Simulation summary

| Crystal | Space group | Case | Method | Remark | Result | experiment |
|---|---|---|---|---|---|---|
| AgCu2Cl4 | P-42m | neutral vacancy on the copper sublattice (V_Cu), 28-atom supercell | PBEsol | - | DOS within ~0.4 eV of EF 0.960 states/eV per atom; electron spin polarization in an energy window around EF -18.93 %; net spin magnetic moment per cell 3.199 Bohr magnetons; largest local magnetic moment (spin contribution) 0.261 Bohr magnetons | - |
| Fe5Ni | C2/m | - | HSE03 | not the ground state | magnetic moment per atom 2.43 μ_B/atom | - |
| SrZn3(11-20) | R-3m | 8.6 Å thick film | r²SCAN | - | DOS within ~0.2 eV of EF 0.457 states/eV per atom | - |
| Ge2Si2C | Imm2 | - | SevenNet-l3i5 (machine-learned potential) | doubtful: it relaxed to a cell whose proportions differ from the given one's by over 8% | volume 17.4 A^3/atom | - |
| In4P3Sb | P1 | Sn substituting for Sb, 1 in 4 | r²SCAN | doubtful: the moment doesn't fit the electron count, so bands are partly filled on this k-mesh | net spin magnetic moment per cell 0.667 Bohr magnetons; largest local magnetic moment (spin contribution) 0.106 Bohr magnetons | - |
| CaPb2Br6 | - | neutral vacancy on the lead sublattice (V_Pb) in a sheet, 27-atom supercell | r2SCAN+rVV10 | - | electron affinity (EA) 6.46 eV | - |
| zinc-blende MgTe | - | substitutional tin on the tellurium site (Sn_Te), 1 out of 27 | PBEsol | - | net spin magnetic moment per cell 1.998 Bohr magnetons; largest local magnetic moment (spin contribution) 0.552 Bohr magnetons | - |
| TaNb2VN4(11-20) | P3m1 | 4.3 Å thick film | r²SCAN | - | workfunction 3.85 eV | - |
| Ag2PbMnCl6 | R-3 | neutral interstitial chlorine (Cl_i), 30-atom supercell | LDA | - | net spin magnetic moment per cell 14 Bohr magnetons; largest local magnetic moment (spin contribution) 4.730 Bohr magnetons | - |
| Ta4MnSi(1 0 1) | P4/mcc | 5.8 Å thick film | LDA | - | DOS within ~0.2 eV of EF 1.078 states/eV per atom | - |
| GeO | - | S substituting for O in a sheet, 1 in 16 | HSE06 | doubtful | ionization potential 6.07 eV | - |
| Tl2WCl4Br2 | C2/m | - | PET-OMat-S (machine-learned potential) | - | volume 30.9 A^3/atom | - |
| WRuNiSi3(11-20) | R3m | 5.8 Å thick film | r²SCAN | - | nearest-neighbor distance averaged over all atoms 2.318 Å; z_max − z_min of the slab's atomic positions 3.940 Å; minimum distance between any two atoms 2.198 Å | - |
| Be6NiZn(11-20) | R-3m | 5.5 Å thick film | SG4 | - | calculated band gap 0.00 eV | - |
| SrSnO3(1 1 0) | Cmcm | 9.2 Å thick film | AM05 | - | ionization potential 4.57 eV | SrSnO3 (Pnma): ionisation energy = 8.024 eV (film, 11 nm, in situ UPS) |
| BeHgS2(11-20) | R3m | 3.7 Å thick film | LDA+SOC | doubtful: it includes the strain energy of another functional's geometry | surface energy σ 0.27 J/m^2 | - |
| NbTeSeI2 | C2/m | - | rev-vdW-DF2 | - | formation energy -0.67 eV per atom | - |
| RhSbSe4 | C2/m | - | N12 | - | harmonic average of the effective mass of holes over crystal directions 0.349 mₑ | - |
| TaTi2WMo2 | P4/mmm | - | MACE-MPA-0 (machine-learned potential) | - | stiffness matrix element C44 20.52 GPa; enthalpy of mixing ΔH_mix from the P4/mmm end members TaW3Mo2 and TaTi3Mo2 28.78 meV/atom; polycrystalline Poisson's ratio ν (Hill average) 0.405; vL (polycrystal) 4.386 km s⁻¹; polycrystalline shear wave velocity 1.752 km s⁻¹; elastic Debye temperature θD 232.7 K | - |
| NaSe(11-20) | P6_3/mmc | 7.0 Å thick film | PBEsol | - | surface energy σ 0.38 J/m^2 | - |
| Ge3O4 | - | (010) film, about 12 Å thick, with Se for the outermost O | PBEsol | - | nearest-neighbor distance averaged over all atoms 1.982 Å; height difference Δz between the highest and lowest atoms 12.86 Å; first-neighbor distance from a substitutional site to the film's host atoms 2.414 Å | - |
| Fe3Al | Fm-3m | Ru substituting for Fe (next to 8 Fe), 1 in 24 | r²SCAN | - | substitution energy E_sub 0.21 eV | - |
| La3ScO6 | R-3 | neutral vacancy on the scandium sublattice (V_Sc) (site 2 of 2), pure-element reservoirs, 40-atom supercell | SevenNet-0 (machine-learned potential) | - | E_f 12.92 eV | - |
| Sc3Zr(11-20) | P-6m2 | 8.1 Å thick film | r2SCAN+SOC | - | calculated band gap 0.00 eV | - |
| GeS2 | P4_2/nmc | substitutional bismuth on the germanium site (Bi_Ge), 1 out of 8 | r2SCAN+D3(BJ) | - | a-axis length 3.501 Å; lattice parameter c 11.35 Å; average distance from the impurity site to the 4 nearest atoms 2.603 Å; change in cell volume per atom 4.329 % | - |
| NiAgCu2 | I4/mmm | (100) surface, 9.3 Å film | HISS | - | DOS within ~0.2 eV of EF 0.236 states/eV per atom | - |
| Co2Pt | Pnma | - | mBEEF | - | magnetic moment per atom 1.40 μ_B/atom | - |
| InCoTiS3 | P2_1/m | neutral indium on the cobalt site (In_Co), 36-atom supercell | r²SCAN | doubtful: the average over energy may be far from the value at the Fermi level itself, and can even change the other way | DOS within ~0.4 eV of EF 0.195 states/eV per atom; electron spin polarization in an energy window around EF -42.60 % | - |
| UCuAs2(1 0 0) | P4/nmm | 3.9 Å thick film | LDA | - | workfunction 4.96 eV | - |
| Fe3As(0001) | P6_3/mmc | 4.2 Å thick film | PBEsol | - | workfunction 4.63 eV | - |
| V7Rh | Im-3m | Au substituting for Rh, 1 in 4 | r2SCAN+rVV10+SOC | - | DOS within ~0.4 eV of EF 1.149 states/eV per atom | - |
| Mo10CuRhAl4 | I-42m | - | optPBE-vdW | doubtful: it includes the strain energy of another functional's geometry | formation energy -0.12 eV per atom | - |